At the PBEsol level, Au$_{9}$InSn$_{2}$ in P2, no. 3 (+2.4% equibiaxial strain in (001)) shows a density of states within about 0.4 eV of the Fermi level of 0.322 states/eV per atom and a mean in-plane stress, positive in tension of 1.923 GPa.
At the PBEsol level, Ba$_{2}$SnTiO$_{6}$ in Fm-3m, no. 225 (P = 3 GPa) shows a volume of 13.1 Å³/atom.
At the PBEsol+D3(BJ) level, TlAlPAs in R3m, no. 160 shows a hole mass (harmonic mean over directions) of 0.084 m_e.
At the HSE06@PBE level, GaAlB$_{2}$N$_{4}$ in Cm, no. 8 shows a calculated band gap of 5.41 eV.
At the HSE06@PBE level, AgAuBr$_{2}$ in P3m1, no. 156 (remark: doubtful: the step to a band edge, which was taken from another method's bands, may not hold here) shows a calculated band gap of 1.09 eV.
At the LDA level, calcium zirconate (CaZrO$_{3}$) in P3m1, no. 156 shows a lattice constant a of 3.526 Å, a lattice constant c of 5.599 Å, a density of 4.940 g/cm³, a mean distance to the nearest neighbour of 2.123 Å, a shortest distance from O to its first shell of neighbours of 1.981 Å and a longest distance from O to its first shell of neighbours of 2.584 Å. When CaZrO3 (perovskite type, Pnma) is measured, the density is 4.621 g/cm³ (X-ray cell volume).
At the PBE level, MgScAlO$_{4}$ in R3m, no. 160 (+1.5% equibiaxial strain in (0001)) shows a volume of 11.2 Å³/atom.
According to PBE+D3, ordered ZnS$_{0.5}$Te$_{0.5}$ in R3m, no. 160 (under biaxial strain of +1.6% in the (0001) plane, other dimensions fixed) (remark: without LO-TO splitting) has a highest zone-center phonon frequency of 298 cm-1.
At the MEAM (force field) level, B1 niobium monocarbide (P = 4.5 GPa) shows a volume of 11.7 Å³/atom. Experiment gives NbC (Fm-3m) at ambient pressure a volume of 11.16 Å³/atom (diffraction).
According to MACE-MPA-0 (machine-learned potential), MnFeNi$_{6}$ in P4/mmm, no. 123 (-0.8% equibiaxial strain in (001)) has an energy relative to the unstrained cell of 1.384 meV/atom and a mean in-plane stress, positive in tension of -2.507 GPa.
At the SCAN level, ZrRuSi in P-62m, no. 189 ([1-100]–[11-20] shear strain: +2.25%) shows a density of states within about 0.2 eV of the Fermi level of 0.403 states/eV per atom.
According to revPBE, CoAg in P-6m2 (spins alternating (0001) planes) has a volume of 15.0 Å³/atom.
According to LDA, PdPt$_{2}$NiSi$_{4}$ in Pm, no. 6 has a volume of 13.9 Å³/atom.
At the PET-OMat-S (machine-learned potential) level, AgCuNiIn in F-43m shows a volume of 15.4 Å³/atom.
At the RPBE+SOC level, Zn$_{3}$SeTe$_{2}$ in P-3m1, no. 164 shows a density of states within about 0.2 eV of the Fermi level of 0.369 states/eV per atom.
At the vdW-DF2 level, ordered In$_{0.5}$Ga$_{0.5}$As in P3m1, no. 156 shows a calculated band gap of 0.00 eV. When In0.5Ga0.5As (alloy) is measured, the band gap is 0.8 eV (polycrystal, 100 K, direct, n = 5e16 to 2.5e18 cm-3, photoconductivity).
According to r2SCAN, BaSrCo4O8 in Imm2 has a largest spin moment on one atom of 2.730 μB.
At the EAM (force field) level, C16 Zr2Ni in I4/mcm (+3% biaxial strain in the (001) plane) shows a volume of 18.2 Å³/atom. Experimentally, unstrained Zr2Ni (I4/mcm) has a volume of 18.32 Å³/atom (diffraction).
According to WC, Pd$_{6}$TlBBi in P-6, no. 174 has a density of states within about 0.2 eV of the Fermi level of 0.363 states/eV per atom.
According to PBE, Hf$_{3}$Al$_{3}$C$_{5}$ in P6$_{3}$/mmc, no. 194 (-0.5% equibiaxial strain in (0001)) has a lattice constant a of 3.312 Å, a lattice constant c of 27.55 Å, a density of 8.585 g/cm³, a mean distance to the nearest neighbour of 2.129 Å, a shortest distance from Hf to its first shell of neighbours of 2.275 Å and a longest distance from Hf to its first shell of neighbours of 2.459 Å.
At the PBE+D3(BJ) level, Ge$_{3}$S$_{5}$Se in P3m1, no. 156 shows a formation energy of -0.30 eV/atom.
According to HSE06@PBE, InGa$_{2}$AlP$_{4}$ in Cm, no. 8 (-1% equibiaxial strain in (010)) has a calculated band gap of 2.14 eV.
At the GFN1-xTB (tight binding) level, MoSSe in P3m1, no. 156 (+1.5% equibiaxial strain in (0001)) (remark: doubtful: it relaxed to a cell whose proportions differ from the given one's by over 8%) shows an energy relative to the unstrained cell of 4.425 meV/atom and a mean in-plane stress, positive in tension of 2.414 GPa.
According to MACE-MPA-0 (machine-learned potential), K$_{2}$TaAsO$_{6}$ in Fm-3m, no. 225 has a shear modulus (Hill average) of 122.7 GPa, a Young's modulus (Hill average) of 293.4 GPa, a Poisson's ratio (Hill average) of 0.196, a longitudinal speed of sound in a polycrystal of 7.340 km/s, a transverse speed of sound in a polycrystal of 4.513 km/s and an elastic Debye temperature of 650.2 K.